Simulation summary

| Compound | Symmetry | System | Method | Remark | Result | experimental value |
|---|---|---|---|---|---|---|
| BaCuS3Y | Cmcm, #63 | +1.12% shear, axes [001] and [010] | HISS | - | computed band gap 2.5 eV | - |
| AlAsIn2P2 | P3m1, #156 | -1.5% (0001) biaxial strain | r2SCAN | - | lattice constant a 4.060 Å; lattice constant c 10.17 Å; density 4.500 g/cm³; mean distance to the nearest neighbour 2.457 Å; shortest distance from In to its first shell of neighbours 2.519 Å; longest distance from In to its first shell of neighbours 2.640 Å | - |
| ordered Sn0.5Ge2.5C | Cmm2, #35 | - | HSE06 | - | computed band gap 0.0 eV | - |
| As2La2O2PdZn | P-4m2, #115 | uniaxially strained by -0.8% along [100] | HSE06 | - | volume 19 Å³/atom | - |
| BrCaHO | P63mc, #186 | - | PBEsol | - | energy of formation -2.1 eV/atom | - |
| MoNiRu2 | P-6m2, #187 | P = 4.5 GPa | HSEsol | - | density of states within about 0.2 eV of the Fermi level 0.882 states/eV per atom; mean Fermi velocity 4.019 10⁵ m/s | - |
| ordered Ta3Te1.5S0.5 | Amm2, #38 | uniaxially strained by -1% along [010] | optB86b-vdW | - | computed band gap 0.0 eV | - |
| AgCNS | P21/m, #11 | - | LDA | doubtful: it relaxed to a cell whose proportions differ from the given one's by over 8% | volume 17 Å³/atom | AgCNS (C2/c): volume 18.00 Å³/atom (293 K, diffraction) |